Formula; Space group; Case; experimental value; Functional; Remark; Result
Hg2STe; Pmn21; -; -; GGA-PBEsol; -; calculated E_gap 0.00 eV
MoWS2Se2; P3m1; Te(Se) center (next to 3 Mo), on 1 of 8 sublattice sites; -; PBE+D3(BJ); -; substitutional energy 0.79 eV
GeSSe; P3m1; sheet, 1L; -; PET-OMat-S+D3(BJ) (machine-learned potential); -; cleavage energy Ecl 0.33 J/m2
ScInGeSiO7; P1; -; -; GGA-PBEsol; doubtful; harmonic average of the effective mass of holes over crystal directions 2.003 m0
ordered MoS1.25Se0.75; P3m1; neutral V(S) center (site 5 of 5), 36-atom simulation cell, with respect to the elemental phases; -; PBE+D3(BJ); -; formation enthalpy 3.39 eV
vanadium oxymonochloride (VOCl); Pmmn; sheet, 1L; -; PBE+D3(BJ); -; "mean nearest-neighbour distance 2.082 Å; cell parameter a 3.324 Å"
cubic caesium lead triiodide; -; -; CsPbI3 (Pnma): volume = 44.51 Å³/atom (295 K, diffraction); PET-OMAD-S (machine-learned potential); -; average volume per atom 48.7 Å^3/atom
Mg3Cd3SeS5; P31m; -; -; GGA-PBE; -; "harmonic average of the effective mass of holes over crystal directions 0.487 m0; enthalpy of mixing ΔH_mix from the P3m1 end members MgCdS2 and MgCdSe2 0.187 meV atom⁻¹"